{"formula": "FeAu₃", "sg": "P4/mmm", "xc": "r2SCAN meta-GGA", "bulk modulus [GPa]": 148}
{"formula": "orthorhombic SrTcO₃", "xc": "r2SCAN meta-GGA", "magnetic moment [μB/atom]": 0.00}
{"formula": "MnAu3", "sg": "P63/mmc", "xc": "r2SCAN meta-GGA", "computed band gap [eV]": 0.00}
{"formula": "orthorhombic germanium(II) sulfide", "sg": "Pnma", "xc": "rev-vdW-DF2", "density [g/cm³]": 4.16, "energy above competing phases [meV/atom]": -82, "experiment": "density 4.24 g/cm³ (orthorhombic, single crystal, calculated from X-ray cell)"}
{"formula": "cobalt(IV) oxide (CoO₂)", "sg": "C2/m", "xc": "r2SCAN+U+rVV10", "remark": "not an altermagnet", "spin polarisation of a current along its best direction [%]": 0.00, "largest altermagnetic splitting [eV]": 0.00, "mean altermagnetic splitting [eV]": 0.000}
{"formula": "Cr(BF₄)F", "sg": "C2/c", "xc": "spin-polarised G0W0@HSE06 (with r2SCAN+U's spin-orbit coupling added)", "splitting of the conduction edge between the spins by G0W0 from HSE06 with spin-orbit coupling [eV]": 0.57, "band gap by G0W0 from HSE06 with spin-orbit coupling [eV]": 7.49, "margin from the conduction edge up to the lowest empty d level by G0W0 from HSE06 with spin-orbit coupling [eV]": 0.00}
{"formula": "ordered Cd₀.₂Zn₀.₈S", "sg": "Imm2", "xc": "an optimally tuned hybrid (PBE-based, with a spin-orbit correction)", "computed excess of the least direct gap over the band gap, by the optimally tuned hybrid [eV]": 0.00}
{"formula": "defect chalcopyrite ZnGa2Te4", "sg": "I-4", "xc": "r2SCAN+rVV10", "bulk modulus [GPa]": 37, "experiment": "ZnGa2Te4 (alloy, I-42m): bulk modulus 39.8 GPa (295 K, diamond-anvil X-ray diffraction to 12.1 GPa)"}
{"formula": "BeAl₂SiN₄", "sg": "Pmn2₁", "xc": "r2SCAN meta-GGA", "density [g/cm³]": 3.25, "cohesive energy [eV/atom]": 5.84}
{"formula": "Cu₂MgSiSeS₃", "sg": "Cm", "xc": "HSE06 hybrid DFT", "computed band gap [eV]": 2.71}
{"formula": "Hf₂GaSb₃", "sg": "P4̄m2", "xc": "HSE06 with spin-orbit coupling", "narrowing of HSE06's band gap by spin-orbit coupling [eV]": 0.00, "band gap by HSE06 without spin-orbit coupling [eV]": 0.00}
{"formula": "Ca₃Mo₂O₇", "sg": "Cmc2₁", "xc": "r2SCAN meta-GGA", "largest altermagnetic splitting [eV]": 0.07, "mean altermagnetic splitting [eV]": 0.016, "lead of the best altermagnetic order over the best other [meV per magnetic atom]": 0.0}